Calculated properties

Formula	Symmetry	System	Method	Result	lab value
AuAg2Sn	#119	-	DFT-r2SCAN	unit-cell parameter a 4.371 Å; lattice constant c 7.930 Å; density 11.65 g/cm3; mean NN distance 2.951 Å	-
CrVO4-type InVO4	-	+1.6% [100] uniaxial strain	DFT-r2SCAN	unit-cell parameter a 5.837 Å; lattice constant b 8.453 Å; lattice constant c 6.606 Å; density 4.682 g/cm3; mean NN distance 1.778 Å; distance from vanadium to the closest atom in its first coordination shell 1.658 Å	InVO4 (Cmcm): a = 5.758, b = 8.53, c = 6.587 Å (powder X-ray diffraction, on the paper's own axes); unstrained InVO4 (phase not stated): density 4.61 g/cm³ (crystalline phase)
La4NiIn3	#25	-	DFT-r2SCAN	unit-cell parameter a 4.617 Å; lattice constant b 4.731 Å; lattice constant c 11.12 Å; density 6.555 g/cm3; mean NN distance 2.933 Å	-
Nb4CuIn	#97	-	DFT-r2SCAN	unit-cell parameter a 6.409 Å; lattice constant c 5.211 Å; density 8.533 g/cm3; mean NN distance 2.661 Å; average distance from In to its 10 nearest neighbors 2.738 Å	-
Ti2TaMoNb2C6	C2	-	DFT-r2SCAN	unit-cell parameter a 5.395 Å; lattice constant b 9.353 Å; lattice constant c 5.396 Å; density 8.155 g/cm3; mean NN distance 2.184 Å; β (conventional cell) 109.4 °	-
Sr2PdCu	#160	-1% biaxial strain parallel to (11-20)	DFT-r2SCAN	unit-cell parameter a 4.347 Å; lattice constant c 23.19 Å; density 4.496 g/cm3; mean NN distance 2.840 Å; distance from palladium to the closest atom in its first coordination shell 2.513 Å; maximum distance from Pd to its first-shell neighbors 2.523 Å	-
AlAsSiSe	#156	-1% [11-20] uniaxial strain	HSE06+D3	unit-cell parameter a 3.703 Å; lattice constant c 8.191 Å; density 3.589 g/cm3; mean NN distance 2.399 Å; distance from aluminum to the closest atom in its first coordination shell 2.415 Å; maximum distance from Al to its first-shell neighbors 2.427 Å	-
TiMo3S6Te2	#156	-	r²SCAN+D3(BJ)	unit-cell parameter a 3.295 Å; lattice constant c 25.44 Å; density 5.438 g/cm3; mean NN distance 2.467 Å	-
β-Co2As2O7	#12	under 10 GPa	DFT-HSE06	unit-cell parameter a 6.393 Å; lattice constant b 8.264 Å; lattice constant c 4.716 Å; density 5.154 g/cm3; mean NN distance 1.729 Å; relative volume variation -7.040 %	-
TeP2O6F2	#147	-	HSE06+D3	unit-cell parameter a 5.213 Å; density 3.352 g/cm3; mean NN distance 1.574 Å	-
zinc-blende AlP	F-43m	-	DFT-r2SCAN	unit-cell parameter a 5.479 Å; density 2.341 g/cm3; mean NN distance 2.372 Å; min. NN distance for Al 2.372 Å	a = 5.451 Å (sphalerite, 298 K), density 2.4 g/cm³ (cubic, 300 K)
α-TiAu	-	-	DFT-r2SCAN	unit-cell parameter a 3.325 Å; lattice constant c 6.087 Å; density 12.08 g/cm3; mean NN distance 2.719 Å; distance from titanium to the closest atom in its first coordination shell 2.719 Å; maximum distance from Ti to its first-shell neighbors 3.325 Å	a = 3.33 Å (TiCu type (B11), room-temperature phase)
Mg2AgZn2Hg	#12	+0.75% biaxial strain parallel to (001)	DFT-PBEsol	unit-cell parameter a 9.272 Å; lattice constant b 5.207 Å; lattice constant c 5.503 Å; density 7.456 g/cm3; mean NN distance 2.789 Å; distance from magnesium to the closest atom in its first coordination shell 3.083 Å	-
GaGeTe	C2/m	-	r²SCAN+rVV10	unit-cell parameter a 7.016 Å; lattice constant b 4.051 Å; lattice constant c 11.91 Å; density 5.400 g/cm3; mean NN distance 2.502 Å; β (conventional cell) 101.3 °	GaGeTe (rhombohedral, R-3m): density 5.46 g/cm³ (calculated from lattice parameters, X-ray)
Hf2N	#164	-	DFT-r2SCAN	unit-cell parameter a 3.225 Å; lattice constant c 5.162 Å; density 13.25 g/cm3; mean NN distance 2.259 Å; min. NN distance for Hf 2.259 Å	-
NaAg2ScCl6	#148	-	DFT-r2SCAN	unit-cell parameter a 6.842 Å; lattice constant c 17.72 Å; density 3.442 g/cm3; mean NN distance 2.551 Å; distance from scandium to the closest atom in its first coordination shell 2.498 Å; maximum distance from Sc to its first-shell neighbors 2.498 Å	-